Calculated properties

Crystal & Space group & Case & Theory & Remark & Calculated lowest direct bandgap [eV] & expt. \\
\hline
1T-hafnium(IV) selenide & P-3m1 & uniaxial ε_[0001] = +3%, ε_⊥ = 0 & vdW-DF2 & - & 1.481 & unstrained HfSe2 (1T, P-3m1): smallest direct gap = 2.02 eV (reflectivity) \\
CdBeSeTe & R3m & - & evGW@r2SCAN & - & 1.703 & - \\
SiP2O6F2 & P-3 & - & PBE0 & - & 9.501 & - \\
ZnInPO & Pmc2_1 & uniaxial strain ∥ [100]: -0.75% & HSE06 & doubtful & 0.432 & - \\